How well do first-principles methods describe Hg3Te2Cl2 (I213)?

### Lattice constant a
| source | value | notes |
|---|---|---|
| HSE06 | 9.575 Å | calculated |
| r2SCAN | 9.459 Å | calculated |
| expt. | 9.33 Å | cubic |
| expt. | 9.326 Å | - |

### Direct gap
| source | value | notes |
|---|---|---|
| WC | 2.07 eV | calculated |
| r2SCAN+rVV10 | 2.21 eV | calculated |
| PBE | 1.95 eV | calculated |
| PBEsol+D3 | 1.70 eV | calculated |
| HISS+SOC | 3.13 eV | calculated |
| r2SCAN | 2.36 eV | calculated |
| r2SCAN+D3(BJ) | 2.27 eV | calculated |
| MS1 | 2.33 eV | calculated |
| HSE06 | 2.89 eV | calculated |
| vdW-DF-cx | 1.91 eV | calculated |
| PBEsol+D3(BJ) | 2.00 eV | calculated |
| PBEsol | 1.95 eV | calculated |
| GW (G₀W₀@r2SCAN) | 3.17 eV | calculated |
| LDA | 1.89 eV | calculated |
| expt. | 2.82 eV | smallest direct gap, 295 K, absorption edge |

### Volume
| source | value | notes |
|---|---|---|
| HSE06 | 31.35 Å³/atom | calculated |
| SevenNet-l3i5 (machine-learned potential) | 32.49 Å³/atom | calculated |
| r2SCAN+D3(BJ) | 29.13 Å³/atom | calculated |
| PBEsol+D3 | 24.52 Å³/atom | calculated |
| r2SCAN | 30.23 Å³/atom | calculated |
| mBEEF | 32.53 Å³/atom | calculated |
| PBE0-1/3+SOC | 30.75 Å³/atom | calculated |
| PBE | 32.38 Å³/atom | calculated |
| MACE-MPA-0 (machine-learned potential) | 32.09 Å³/atom | calculated |
| PBEsol | 29.02 Å³/atom | calculated |
| r2SCAN+D4 | 29.45 Å³/atom | calculated |
| PET-MAD-S 1.6 (machine-learned potential) | 29.95 Å³/atom | calculated |
| rSCAN | 30.2 Å³/atom | calculated |
| vdW-DF-cx | 27.27 Å³/atom | calculated |
| expt. | 29.01 Å³/atom | diffraction |

### Band gap
| source | value | notes |
|---|---|---|
| PBEsol | 1.88 eV | calculated |
| WC | 1.98 eV | calculated |
| r2SCAN | 2.28 eV | calculated |
| GW (G₀W₀@HSE06) | 3.37 eV | calculated |
| LDA | 1.86 eV | calculated |
| vdW-DF-cx | 1.74 eV | calculated |
| MVS | 3.10 eV | calculated |
| GW (G₀W₀@r2SCAN) | 3.13 eV | calculated |
| HSE06 | 2.82 eV | calculated |
| AM05 | 1.95 eV | calculated |
| PBE0-1/3+SOC | 3.96 eV | calculated |
| rSCAN | 2.25 eV | calculated |
| PBE | 1.94 eV | calculated |
| MS1 | 2.32 eV | calculated |
| expt. | 2.63 eV | 295 K, absorption edge |
| expt. | 3.0 eV | - |
| expt. | 2.6 eV | - |

### Density
| source | value | notes |
|---|---|---|
| HSE06+D3 | 7.79 g/cm³ | calculated |
| r2SCAN+rVV10 | 7.63 g/cm³ | calculated |
| r2SCAN+D3 | 7.55 g/cm³ | calculated |
| r2SCAN+D4 | 7.47 g/cm³ | calculated |
| r2SCAN | 7.28 g/cm³ | calculated |
| HSE06 | 7.021 g/cm³ | calculated |
| PBE | 6.8 g/cm³ | calculated |
| expt. | 7.12 g/cm³ | powder |